* hexagonal close-packed Ru: SevenNet-0 (machine-learned potential) min. optical phonon freq. at Γ (imag. as negative) 32.81 cm⁻¹
* monoclinic KMnCu2F7 [C2/m]: PBE+U magnetic moment per atom 0.56 μ_B/atom
* tetragonal W2RuAl5 [P4/mmm]: GGA-PBEsol calculated band-gap energy 0.00 eV
* orthorhombic NbWMo2Se8 [Pmm2]: GGA-PBEsol (remark: doubtful) density of states within about 0.4 eV of the Fermi energy 0.282 states/eV per atom
* rock-salt NaF [Fm-3m], at 8 GPa: GGA-PBEsol volume per atom 11.1 Å^3/atom [experiment: NaF (Fm-3m) at ambient pressure: volume = 12.49 Å³/atom (341 K, diffraction)]
* orthorhombic AuTe2I [Pmma]: GGA-PBEsol unit-cell edge length a 12.39 Å, b lattice parameter 4.080 Å, lattice constant c 4.730 Å, volumetric mass density 8.043 g/cm3, ⟨d_NN⟩ 2.851 Å, minimum distance from I to its nearest neighbors 3.302 Å [experiment: a = 12.579, b = 4.056, c = 4.741 Å (diffraction, on the paper's own axes)]
* rhombohedral MgCdGe2O6 [R3]: GGA-PBE E_form -1.74 eV atom⁻¹
* monoclinic Ta2Nb3TiC6 [Pm], -3.6% uniaxial deformation along [010]: DFT-LDA density of states within about 0.4 eV of the Fermi energy 0.340 states/eV per atom
* hexagonal TaNbN2 [P-6], +1% uniaxial deformation along [0001]: PET-OMAD-S (machine-learned potential) volume per atom 11.4 Å^3/atom
* tetragonal Cs2LiGaI6 [P4/mmm]: PET-MAD-S 1.6 (machine-learned potential) bulk modulus K 14 GPa
* LuRe6Sn6 [P6/mmm], +2.4% biaxial strain in the (0001) plane: GGA-PBEsol calculated band-gap energy 0.00 eV
* RuNi [P4/mmm]: GGA-PBE (remark: without LO-TO splitting) top zone-centre optical mode 228 cm⁻¹
* orthorhombic MgZn3O4 [Pmm2], +0.75% biaxial strain parallel to (001): SCAN strain energy E_s 0.730 meV per atom, average in-plane stress (tensile positive) 0.985 GPa
* trigonal Hg3SeTe2 [P3m1]: PET-OMAD-S (machine-learned potential) volume per atom 32.7 Å^3/atom
* hexagonal TlNa2 [P6/mmm]: GGA-PBEsol bulk modulus K 16 GPa
* trigonal Sn3Ta3C4Ge2 [P3m1]: GGA-PBEsol density of states within about 0.4 eV of the Fermi energy 0.479 states/eV per atom